First-principles data

Q: What does GGA-PBE give for rhombohedral GaAgAu<sub>4</sub>La<sub>2</sub> in R-3m, rhombohedral?
A: The lattice constant a is 5.166 Å, the lattice constant c is 23.72 Å, the density is 11.29 g/cm³ and the mean distance to the nearest neighbour is 2.883 Å.

Q: What does GGA-PBEsol give for WTiO4 in Cmmm (at 4 GPa)?
A: The lattice constant a is 6.592 Å, the lattice constant b is 6.813 Å, the lattice constant c is 2.820 Å, the density is 7.753 g/cm³, the mean distance to the nearest neighbour is 1.957 Å and the shortest distance from W to its first shell of neighbours is 1.943 Å.

Task: estimate the GGA-PBE result for Nd3Ni2Ga9 in Immm.
Answer: lattice constant a 4.259 Å, lattice constant b 9.970 Å and lattice constant c 12.38 Å

Q: What does r²SCAN give for tetragonal Co<sub>2</sub>IrTi in P4/mmm, tetragonal (-0.5% biaxial strain in the (110) plane)?
A: The lattice constant a is 3.658 Å, the lattice constant c is 3.646 Å, the density is 12.18 g/cm³, the mean distance to the nearest neighbour is 2.576 Å, the shortest distance from Co to its first shell of neighbours is 2.576 Å and the longest distance from Co to its first shell of neighbours is 2.597 Å.

Task: estimate the GGA-PBE result for hexagonal CdFe<sub>4</sub>Tb in P6<sub>3</sub>/mmc, hexagonal.
Answer: lattice constant a 5.087 Å and lattice constant c 16.53 Å

Task: estimate the GGA-PBE result for orthorhombic Co<sub>4</sub>FeNdSi<sub>3</sub> in Cmcm, orthorhombic.
Answer: lattice constant a 3.846 Å, lattice constant b 12.12 Å and lattice constant c 10.84 Å

Task: estimate the GGA-PBEsol result for rhombohedral In<sub>5</sub>Cl<sub>9</sub> in R-3c, rhombohedral (at 3 GPa).
Answer: lattice constant a 11.84 Å, lattice constant c 16.43 Å, density 4.460 g/cm³, mean distance to the nearest neighbour 2.631 Å, shortest distance from In to its first shell of neighbours 2.406 Å and longest distance from In to its first shell of neighbours 3.316 Å
When In5Cl9 (R-3c) at ambient pressure is measured, a = 12.343, c = 17.831 Å (diffraction).

Q: What does GGA-PBEsol give for rhombohedral Al<sub>4</sub>GaIn<sub>3</sub>O<sub>12</sub> in R3, rhombohedral (at 20 GPa)?
A: The lattice constant a is 4.971 Å, the lattice constant c is 25.52 Å, the density is 6.513 g/cm³, the mean distance to the nearest neighbour is 1.871 Å, the shortest distance from O to its first shell of neighbours is 1.821 Å and the longest distance from O to its first shell of neighbours is 2.256 Å.

Task: estimate the GGA-PBE result for InAl2Sb3 in P3m1 (+1.5% uniaxial strain along [1-100]).
Answer: lattice constant a 4.544 Å, lattice constant c 10.99 Å, density 4.556 g/cm³, mean distance to the nearest neighbour 2.722 Å, shortest distance from Al to its first shell of neighbours 2.687 Å and longest distance from Al to its first shell of neighbours 2.755 Å

Q: What does GGA-PBEsol give for rhombohedral Sn<sub>2</sub>RbKO<sub>3</sub> in R-3m, rhombohedral?
A: The lattice constant a is 6.048 Å, the lattice constant c is 14.65 Å, the density is 4.403 g/cm³ and the mean distance to the nearest neighbour is 2.324 Å.

Task: estimate the r²SCAN result for hexagonal Al<sub>3</sub>Hf<sub>3</sub>C<sub>5</sub> in P6<sub>3</sub>/mmc, hexagonal (+2% biaxial strain in the (0001) plane).
Answer: lattice constant a 3.385 Å, lattice constant c 27.13 Å, density 8.344 g/cm³, mean distance to the nearest neighbour 2.147 Å, shortest distance from C to its first shell of neighbours 1.954 Å and longest distance from C to its first shell of neighbours 2.376 Å

Task: estimate the GGA-PBE result for monoclinic NbInO<sub>4</sub> in P2/c, monoclinic.
Answer: lattice constant a 4.896 Å, lattice constant b 5.875 Å, lattice constant c 5.202 Å, density 6.032 g/cm³, mean distance to the nearest neighbour 1.968 Å and β of the conventional cell 91.05 °
Experiment gives it a = 4.843, b = 5.771, c = 5.149 Å (powder X-ray diffraction at ambient conditions, on the paper's own axes).